Calculated properties

Compound, Space group, System, Method, Remark, Result, experiment
InAlN2, "R3m, rhombohedral", lattice fixed to that of GaAlN2, r²SCAN+D4, -, hole effective mass mh* harmonically averaged over directions 0.556 m₀, -
VCoSi, "F-43m, cubic", -, DFT-PBEsol, -, hole effective mass mh* harmonically averaged over directions 0.670 m₀; GH 112.3 GPa; E_VRH 285.9 GPa; elastic stiffness constant C11 348.1 GPa; elastic stiffness constant C12 139.8 GPa, -
NaCl-type strontium monosulfide, -, -, DFT (LDA), -, hole effective mass mh* harmonically averaged over directions 0.472 m₀; GH 36.96 GPa; E_VRH 91.58 GPa; elastic stiffness constant C11 137.5 GPa; elastic stiffness constant C12 18.87 GPa, -
rock-salt barium monosulfide, "Fm-3m, cubic", +1% biaxial strain parallel to (001), r²SCAN+D3(BJ), -, hole effective mass mh* harmonically averaged over directions 0.598 m₀; energy relative to the unstrained structure 1.941 meV per atom; average in-plane stress (tensile positive) 1.095 GPa, -
Mg3S2Se, "I-4m2, tetragonal", -, DFT-PBEsol, doubtful, hole effective mass mh* harmonically averaged over directions 1.010 m₀, -
rock-salt KCl, Fm-3m, at 8 GPa, DFT (LDA), -, hole effective mass mh* harmonically averaged over directions 1.039 m₀; GH 15.03 GPa; E_VRH 41.65 GPa; elastic stiffness constant C11 151.6 GPa; elastic stiffness constant C12 15.26 GPa, "KCl (Fm-3m) at ambient pressure: C11 40.5 GPa (298 K, isothermal), C12 6.6 GPa (300 K); KCl (NaCl structure, Fm-3m) at ambient pressure: Young's modulus 24.25 GPa (polycrystal, 298 K, Voigt-Reuss-Hill average of single-crystal constants, from single-crystal elastic constants); KCl (cubic, Fm-3m) at ambient pressure: shear modulus 10 GPa (293 K, polycrystal average from single-crystal data)"
α-trilithium antimonide, -, -, DFT (r2SCAN), -, hole effective mass mh* harmonically averaged over directions 0.473 m₀, -
Li2O, Fm-3m, -1% biaxial strain in the (001) plane, DFT-PBEsol, -, hole effective mass mh* harmonically averaged over directions 1.326 m₀; energy relative to the unstrained structure 1.136 meV per atom; average in-plane stress (tensile positive) -2.307 GPa, -
YGaN2, "P-4m2, tetragonal", -, DFT-PBEsol, -, hole effective mass mh* harmonically averaged over directions 1.371 m₀; GH 32.54 GPa; E_VRH 90.52 GPa; elastic stiffness constant C11 226.4 GPa; elastic stiffness constant C12 68.67 GPa, -
ilmenite-type magnesium metagermanate, -, -, BLYP, -, hole effective mass mh* harmonically averaged over directions 1.974 m₀, -
rutile tin(IV) oxide, -, at p = 3 GPa, DFT-PBEsol, -, hole effective mass mh* harmonically averaged over directions 1.364 m₀; GH 87.99 GPa; E_VRH 231.1 GPa; elastic stiffness constant C11 242.1 GPa; elastic stiffness constant C12 181.3 GPa, "SnO2 (P42/mnm) at ambient pressure: Young's modulus 263 GPa (298 K), C12 177.2 GPa (single crystal); SnO2 (cassiterite (rutile structure), P42/mnm) at ambient pressure: shear modulus 101.8 GPa (298 K, isotropic average), C11 261.7 GPa (298 K)"
TiSi3C4, "P-4m2, tetragonal", -1% biaxial strain parallel to (001), DFT (LDA), -, hole effective mass mh* harmonically averaged over directions 0.647 m₀, -
zinc-blende SiGe, "F-43m, cubic", at p = 1.5 GPa, mBJ, -, hole effective mass mh* harmonically averaged over directions 0.193 m₀, -
cubic antiperovskite Ca3NSb, -, -, TASK, -, hole effective mass mh* harmonically averaged over directions 0.274 m₀, -
zinc monoxide, -, +3.6% biaxial strain parallel to (0001), DFT-PBEsol, -, hole effective mass mh* harmonically averaged over directions 0.371 m₀; energy relative to the unstrained structure 19.34 meV per atom; average in-plane stress (tensile positive) 7.026 GPa, unstrained ZnO (P63mc): hole mass 0.59 m_e (overall value)
rock-salt silver monochloride, -, at p = 4 GPa, DFT-PBEsol, -, hole effective mass mh* harmonically averaged over directions 0.581 m₀; GH 7.67 GPa; E_VRH 22.28 GPa; elastic stiffness constant C11 115.3 GPa; elastic stiffness constant C12 58.27 GPa, "AgCl (Fm-3m) at ambient pressure: Young's modulus 20 GPa, C12 39.08 GPa (single crystal, 20 K, ultrasonic); AgCl (NaCl type, Fm-3m) at ambient pressure: C11 60.1 GPa (single crystal, 298 K); AgCl (rocksalt, Fm-3m) at ambient pressure: shear modulus 8.1 GPa"